In the lab, BeTe (F-43m) at ambient pressure shows a smallest direct gap of 4.1 eV (298 K). HSEsol predicts that BeTe (beryllium telluride) in #216 (at 1 GPa) has a calculated min. direct gap of 4.459 eV. DFT-PBEsol predicts that Al2CuCo in #225 has a min. optical phonon freq. at Γ (imag. as negative) of 158.6 cm⁻¹, a total EPC strength λ of 0.344 and an electronic MFP λ_e (T = 300 K) of 10.57 nm. DFT-PBEsol gives Bi3Sc4Sb in #221 a G_VRH of 33.18 GPa, a Hill-averaged Young's modulus of 85.18 GPa, a highest Γ-point phonon frequency of the simulation cell of 202.2 cm⁻¹, a mixing energy relative to ScSb and ScBi in the Fm-3m structure of 3.900 meV/atom, a ν (Hill average) of 0.283 and an isotropic aggregate V_P of 3.834 km s⁻¹. As measured, MgO (rock-salt, Fm-3m) at ambient pressure has a band gap of 7.8 eV (approximate). DFT-PBE gives B1 magnesium oxide (at 4.5 GPa) a calculated band gap E_g of 4.77 eV. DFT-r2SCAN gives LaSi2Ge2 in #164 a resistivity–mean free path product in the basal plane of 11.23 10⁻¹⁶ Ω m², a ρ × λ parallel to the c axis of 14.52 10⁻¹⁶ Ω m², a ν (Hill average) of 0.320, an isotropic aggregate V_P of 4.631 km s⁻¹, a transverse sound velocity v_t of the polycrystalline aggregate of 2.383 km s⁻¹ and a θ_D^el of 284.8 K. In the lab, PbCl2 (orthorhombic, Pnma) shows a longitudinal speed of sound of 2.698 km/s (single crystal, 298 K, isotropic Hill average from single-crystal elastic constants, Brillouin scattering), a transverse speed of sound of 1.323 km/s (298 K, isotropic Hill average from single-crystal constants, Brillouin scattering elastic constants) and a Debye temperature of 148.7 K (single crystal, 298 K, from elastic constants, isotropic Hill average from single-crystal elastic constants, Brillouin scattering). PET-OMAD-S (machine-learned potential) gives PbCl2 (lead chloride) in #225 an isotropic aggregate V_P of 3.217 km s⁻¹, a transverse sound velocity v_t of the polycrystalline aggregate of 1.418 km s⁻¹ and a θ_D^el of 157.6 K. DFT (LDA) gives Al2NiCo in #123 (remark: doubtful: it includes the strain energy of another functional's geometry) a mixing energy relative to NiAl and CoAl in the Pm-3m structure of 21.12 meV/atom. DFT-r2SCAN gives VZrC2 in #123 a bulk modulus of 252 GPa. Experimentally, unstrained ScS (Fm-3m) has a volume of 17.23 Å³/atom (diffraction). DFT-PBEsol predicts that rock-salt scandium monosulfide (+1% biaxial strain in the (111) plane) has an average volume per atom of 17.2 Å^3/atom. DFT (LDA) predicts that hcp silver (at 3 GPa) has a min. optical phonon freq. at Γ (imag. as negative) of 83.38 cm⁻¹. DFT-PBEsol gives Sn (tin) in #64 a density of states within about 0.4 eV of the Fermi energy of 0.496 states/eV per atom and a highest Γ-point phonon frequency of the simulation cell of 137.2 cm⁻¹. PET-OMAD-S (machine-learned potential) gives ordered Al0.5Ga0.5Sb in #115 a G_VRH of 27.75 GPa, a Hill-averaged Young's modulus of 69.75 GPa, a highest Γ-point phonon frequency of the simulation cell of 321.7 cm⁻¹, a mixing energy relative to GaSb and AlSb in the F-43m structure of 3.840 meV/atom, a ν (Hill average) of 0.257 and an isotropic aggregate V_P of 4.161 km s⁻¹. DFT-PBE gives AlB3N4 in P-43m an enthalpy of formation of -0.96 eV/atom. Experimentally, AgBr (Fm-3m) has a longitudinal speed of sound of 3.06 km/s (low temperature, LA phonon velocity near zone centre) and a Debye temperature of 140 K (calorimetric, fit at T near theta/2). DFT-PBE gives rock-salt AgBr in Fm-3m an isotropic aggregate V_P of 2.897 km s⁻¹, a transverse sound velocity v_t of the polycrystalline aggregate of 1.195 km s⁻¹ and a θ_D^el of 138.4 K. Measurements on CaTe (Fm-3m) at ambient pressure find a volume of 31.93 Å³/atom (diffraction). DFT (LDA) gives NaCl-type calcium telluride (at 2 GPa) an average volume per atom of 29.0 Å^3/atom. r2SCAN+D3(BJ) predicts that 2H-tin disulfide in #164 (-1% biaxial strain in the (0001) plane) has a directional harmonic mean hole mass ⟨1/m_h*⟩⁻¹ of 0.594 m0, a strain energy E_s of 2.500 meV/atom and a mean in-plane stress (negative in compression) of -1.730 GPa.